Calculated properties

| Formula | Symmetry | Theory | Cell volume per atom [Å^3/atom] | measured |
|---|---|---|---|---|
| Cd4Mg4Se3Te5 | Pm, monoclinic | PET-OMat-S (machine-learned potential) | 32.6 | - |
| SnSSe | P3m1, trigonal | PET-MAD-S 1.6+D3(BJ) (machine-learned potential) | 24.4 | - |
| zinc-blende InAs | F-43m | DFT (PBE) | 30.0 | volume 27.79 Å³/atom (diffraction) |
| Sn4S5TeSe2 | Cm, monoclinic | PET-OMat-S (machine-learned potential) | 26.5 | - |
| TaWMo | Amm2 | r2SCAN meta-GGA | 16.5 | - |
| CsKRb2I2Br2 | I-4m2 | PBEsol+D3(BJ) | 43.0 | - |
| CdHgZnTe3 | P3m1, trigonal | DFT (PBEsol) | 32.0 | - |
| Ga4AlSb5 | R3m, rhombohedral | PET-MAD-S 1.6 (machine-learned potential) | 29.0 | - |
| Sn2S3Se | Cm, monoclinic | r2SCAN+rVV10 | 23.9 | - |
| MgAl5 | P2/m, monoclinic | MACE-MPA-0 (machine-learned potential) | 17.3 | - |
| WVO4 | Cmmm, orthorhombic | DFT (PBE) | 10.8 | - |
| SnSiGe2O8 | P2, monoclinic | SevenNet-l3i5 (machine-learned potential) | 9.8 | - |
| tetragonal SrTiO3 | - | PET-MAD-S 1.6 (machine-learned potential) | 11.9 | volume 11.84 Å³/atom (diffraction) |
| CrB4 | Immm, orthorhombic | SevenNet-l3i5 (machine-learned potential) | 7.4 | volume 7.45 Å³/atom (diffraction) |
| Li2N2S3O3 | C2, monoclinic | revPBE+D3(BJ) | 13.5 | - |
| MoP2 | C2/m, monoclinic | DFT (PBEsol) | 14.3 | - |
| α-quartz GeO2 | P3221, trigonal | SevenNet-0 (machine-learned potential) | 14.3 | volume 13.53 Å³/atom (diffraction) |
| Sn3Pb3Ge6Si8 | Pm, monoclinic | DFT (PBE) | 26.7 | - |
| CsRbBa2I6 | Pmn21, orthorhombic | DFT (PBEsol) | 46.7 | - |
| NbSiAs | P4/nmm, tetragonal | DFT (PBEsol) | 15.8 | volume 16.04 Å³/atom (diffraction) |
| half-Heusler HfNiSi | - | DFT (PBE) | 16.1 | - |
| Cd2Zn2SeTe3 | Pmm2, orthorhombic | PET-OMAD-S+D3(BJ) (machine-learned potential) | 28.4 | - |
| Bi2Sb4Se3Te6 | C2/m, monoclinic | PET-OMat-S+D3(BJ) (machine-learned potential) | 30.7 | - |
| Heusler NbRu2Al | - | r2SCAN meta-GGA | 14.6 | volume 14.43 Å³/atom (diffraction) |
| Fe3Si | Fm-3m, cubic | SevenNet-l3i5 (machine-learned potential) | 11.0 | volume 11.34 Å³/atom (diffraction) |
| ScAlIn2O6 | R3, rhombohedral | r2SCAN meta-GGA | 11.4 | - |
| Cd3SSeTe | Cm, monoclinic | DFT (PBE) | 30.5 | - |
| wurtzite GaN | P63mc | DFT (PBE) | 11.8 | volume 11.52 Å³/atom (diffraction) |
| Zn2SnSiO6 | R3, rhombohedral | DFT (PBE) | 10.7 | - |
| CdZnTe2 | R3m, rhombohedral | DFT (PBE) | 32.9 | - |
| NbN | I41md, tetragonal | MACE-MPA-0+D3(BJ) (machine-learned potential) | 10.8 | NbN (Fm-3m): volume 10.50 Å³/atom (diffraction) |
| orthorhombic MnP | Pnma, orthorhombic | DFT (PBE) | 12.0 | volume 12.34 Å³/atom (diffraction) |